First-principles data

We ran r²SCAN on hexagonal LaAuCd in P-62m and found that its magnetic moment is 0.00 μB per atom. We ran the Wannier-Mott model (on r²SCAN's masses and permittivity) on rhombohedral Na4HgAs2 in R-3m and found that its radius of the exciton by the Wannier-Mott model is 16.5 Å and its binding energy of the exciton by the Wannier-Mott model is 0.077 eV. We ran r²SCAN+rVV10 on monoclinic Rb2Hf3O7 in P2/m and found that its formation energy is -3.26 eV per atom. We ran PBEsol on ScNbSnB2 in P3m1 and found that its mean linear thermal expansion at 300 K in the full quasi-harmonic approximation by PBEsol is 7.4 10⁻⁶/K and its share of the other modes' expansion at 300 K that stiffening modes cancel, by PBEsol is 0.0 %. When NaCl-type calcium telluride is calculated with r²SCAN, the formation energy is -1.93 eV per atom. As measured, it has a formation enthalpy of -263.6 kJ/mol (B1, 298.15 K). We ran r²SCAN on trigonal Li2GeN2 in P-3m1 and found that its volume is 8.6 Å³ per atom. We ran r²SCAN+rVV10 on tetragonal BaZrN2 in P4/nmm and found that its lowest optical vibration at Γ is 81 cm⁻¹, its highest vibration at Γ, with the longitudinal shift is 753 cm⁻¹ and its mean frequency of the polar vibrations is 112 cm⁻¹. When orthorhombic NbIrB3 in Cmcm is calculated with r²SCAN, the formation energy is -0.53 eV per atom. When hexagonal CdHf(CN2)3 in P-6c2 is calculated with r²SCAN, the volume is 14.8 Å³ per atom. We ran r²SCAN on cubic CsVN2 in Fd-3m and found that its hole mass in the heaviest direction is 0.32 mₑ, its holes' distance to the next band at their edge is 1.62 eV, its electrons' least distance to the next band, among the states near their edge is 0.00 eV, its holes' least distance to the next band, among the states near their edge is 0.00 eV, its distance from the electrons' edge to the other spin's is 0.00 eV and its distance from the holes' edge to the other spin's is 0.00 eV. We ran r²SCAN+rVV10 on orthorhombic Rb3PdP in Cmcm and found that its formation energy is -0.25 eV per atom. When orthorhombic NaIn2 in Imma is calculated with a learned potential, harmonic, on a structure that the potential relaxed and DFT didn't, the lowest optical phonon at Γ (negative if imaginary) by a learned potential is 47 cm⁻¹, the highest phonon at Γ without the LO shift by a learned potential is 155 cm⁻¹, the lowest phonon among the waves that double the cell (negative if imaginary) by a learned potential is 25 cm⁻¹, the most imaginary phonon (negative, or 0 if there is none) by a learned potential is 0 cm⁻¹, the top of the phonon spectrum by a learned potential is 170 cm⁻¹ and the mean phonon frequency by a learned potential is 101 cm⁻¹. We ran G0W0 from r²SCAN (with r²SCAN's spin-orbit coupling added) on MgInCl3 in R3m and found that its calculated least direct gap by G0W0 with spin-orbit coupling is 5.74 eV and its calculated excess of the least direct gap over the band gap by G0W0 with spin-orbit coupling is 0.00 eV. We ran PBEsol with the coupling to phonons on cubic LiSc2Ru in Fm-3m and found that its Sommerfeld coefficient γ is 9.11 mJ/(mol K²). When orthorhombic BaZn2 in Imma is calculated with r²SCAN+rVV10, the volume is 25.1 Å³ per atom. We ran optB86b-vdW on LuThSe4 in P4mm and found that its volume is 23.6 Å³ per atom. When rock-salt lead telluride in Fm-3m is calculated with PBEsol (remark: without LO-TO splitting), the highest zone-center phonon is 45 cm⁻¹. In experiments on it, the highest zone-centre phonon is 31.7 cm⁻¹ (a transverse optical mode, at 300 K). We ran r²SCAN on Na2SrZn in P4mm and found that its volume is 33.4 Å³ per atom. We ran r²SCAN+rVV10 on TlBi in Cmcm and found that its density is 10.20 g/cm³, its energy above competing phases is 79 meV/atom, its cohesive energy is 2.39 eV/atom and its states at Fermi level is 0.47 per eV per atom. When monoclinic niobium oxyphosphate in Cc is calculated with r²SCAN, the volume is 12.9 Å³ per atom. Measurements on NbO(PO4) (P4/n) find a volume of 11.97 Å³/atom (298 K, diffraction). When rhombohedral germanium diiodide in R-3m is calculated with r²SCAN+D4, the calculated excess of a free layer's least direct gap over its band gap is 0.35 eV, the depth of a free layer's highest filled level below the vacuum's is 6.04 eV, the step in the vacuum level across a free layer is 0.00 eV, the calculated excess of a free layer's band gap over the crystal's is 0.19 eV and the net moment of a free layer is 0 μB per nm². We ran HSE06 on rhombohedral Ca2BN2I in R-3m and found that its calculated least direct gap is 4.02 eV. We ran r²SCAN with independent particles and HSE06's gap, where absorption reaches 1 per μm on NbOCl2 in Pmn21 (gap: HSE06, wavelength: 589, thickness: 500) (remark: by direct transitions alone, 0.18 eV above the indirect gap) and found that its photon energy at which absorption reaches 1 per μm is 2.08 eV. When tetragonal tantalum tetratelluride in P4/mcc is calculated with r²SCAN+rVV10, the volume is 29.4 Å³ per atom. When TaTe4 (P4cc) is measured, the volume is 28.89 Å³/atom (diffraction).